Cd2MnI6 (P-31m) (on the lattice of Ca2MnI6) was studied in rVV10, where its magnetic moment per atom equals 0.56 μB/atom.
Ag2CdSiS2Se2 (Fmm2) was studied in SCAN (remark: doubtful: it includes the strain energy of another functional's geometry), where its E_f equals -0.47 eV/atom.
Within r²SCAN+SOC, Ca2La2AlGa3Si4 (Cm) is found to have an average DOS within approximately ±0.4 eV of the Fermi level of 0.387 states/eV per atom.
Ag2CdSiSe2Te2 (C2) was studied in HISS+SOC, where its volume equals 28.3 A^3/atom.
Within PBEsol, GeTa2C2Sn (I-4m2) is found to have an average DOS within approximately ±0.2 eV of the Fermi level of 0.826 states/eV per atom.
MoVC (Cmmm) was studied in AM05, where its average DOS within approximately ±0.2 eV of the Fermi level equals 0.732 states/eV per atom.
Pt3Cd (P4/mmm) was studied in HSE06, where its volume equals 16.0 A^3/atom.
Within r2SCAN, Hg3Mg2Zn2Se7 (P1) is found to have a hole effective mass (harmonic mean over directions) of 0.262 m_e, a maximum zone-centre vibrational frequency of the computational cell of 287.2 cm⁻¹ and a mixing energy relative to Hg3Zn4Se7 and Hg3Mg4Se7 in the R3 structure of 2.610 meV/atom.
Within MACE-MPA-0 (machine-learned potential), Na2H2ClF3 (Pm) is found to have a lowest optical-branch frequency at the BZ center (negative for an imaginary mode) of 52.60 cm⁻¹.
Within HSE06, SrNb2Au2 (I4/mmm) is found to have a calculated band-gap energy of 0.00 eV.
Experiment gives LiO (P63/mmc) at ambient pressure an optical gap of 3.0 eV (powder, 295 K, UV/Vis diffuse reflectance). LiO (P4_2/mnm) (at 20 GPa) was studied in HSE06, where its calculated band-gap energy equals 5.81 eV.
Within optB88-vdW, MgZrFe4 (F-43m) is found to have a magnetic moment per atom of 0.99 μB/atom.
VMnIrNi (Pmmm) (+1% uniaxial strain along [100]) was studied in r²SCAN+rVV10 (remark: doubtful), where its calculated band-gap energy equals 0.00 eV.
Within HSE06, BaLaTi2O5 (P4/mmm) is found to have a calculated band-gap energy of 0.00 eV.
Within optB88-vdW+U, Zr2O (P42/mnm) is found to have an average DOS within approximately ±0.2 eV of the Fermi level of 0.542 states/eV per atom.
Within HSE12s, Pd2RhIn3 (P-3m1) is found to have a single-crystal elastic constant C33 of 221.5 GPa, a single-crystal elastic constant C44 of 29.65 GPa, a Voigt-Reuss-Hill Poisson ratio ν_VRH of 0.397, a longitudinal wave velocity of the polycrystalline aggregate of 4.167 km s⁻¹, a speed of sound (shear waves, polycrystal) of 1.724 km s⁻¹ and a ΘD (elastic) of 225.8 K.
TiIrPtAu (Pmmm) was studied in vdW-DF3-opt1, where its average DOS within approximately ±0.2 eV of the Fermi level equals 0.403 states/eV per atom and its average Fermi velocity equals 2.830 10⁵ m/s.
Within AK13, CsYTe2 (P6_3/mmc) is found to have a me* of 0.79 m_e.
Ag2ZnSnS4 (I-42m) (+1% biaxial strain in the (001) plane) was studied in BEEF-vdW, where its calculated Eg^dir equals 0.318 eV.
Within r²SCAN+rVV10, HfTi2N2 (Immm) is found to have an average DOS within approximately ±0.2 eV of the Fermi level of 0.393 states/eV per atom.
Within PET-OMat-S (machine-learned potential), NaSbSe2 (R-3m) (-1.5% biaxial strain in the (11-20) plane) is found to have an E(ε) − E(0) of 2.689 meV/atom and an average in-plane stress (σxx + σyy)/2 (tensile > 0) of -1.089 GPa.
Within HSE06, La3Sc2P4As (Immm) is found to have a calculated band-gap energy of 0.00 eV.
Within PBEsol, In7P5As2 (R3m) is found to have an E_f of -0.20 eV/atom.
Within PBEsol+SOC, CoRu3Ni4 (P4/mmm) is found to have a magnetic moment per atom of 0.33 μB/atom.
Within HSE06, NbIrSi (F-43m) is found to have a calculated Eg^dir of 1.741 eV.
Within mBEEF, Ga3AlAsSb3 (Pmm2) is found to have an E_f of -0.27 eV/atom.
Within PET-OMat-S (machine-learned potential), CoNiB2 (Amm2) is found to have a bulk elastic modulus of 276 GPa.
Within HSE06, Lu3Y2GaN6 (P-6m2) (remark: doubtful: it includes the strain energy of another functional's geometry) is found to have an E_f of -1.43 eV/atom.
LaPdZn2 (R3m) was studied in r2SCAN, where its volume equals 21.2 A^3/atom.
Ca2AgO6I (R3) (+4.5% uniaxial strain along [1-100], other dimensions held) was studied in HSE06, where its calculated Eg^dir equals 2.935 eV.
Within r2SCAN, Ta3W2Mo (P4/mmm) is found to have an average DOS within approximately ±0.2 eV of the Fermi level of 0.733 states/eV per atom, a free-carrier plasma energy averaged over all directions of 7.712 eV, an intraband plasma energy for polarisation parallel to the basal plane of 7.912 eV, an intraband plasma energy for polarisation parallel to the c axis of 7.293 eV, a direction-averaged resistivity scaling figure of merit (ρ0λ) of 6.635 10⁻¹⁶ Ω m² and a (ρλ)_ab of 6.327 10⁻¹⁶ Ω m².
SnGe4Se6 (C2/m) was studied in r2SCAN, where its volume equals 24.6 A^3/atom.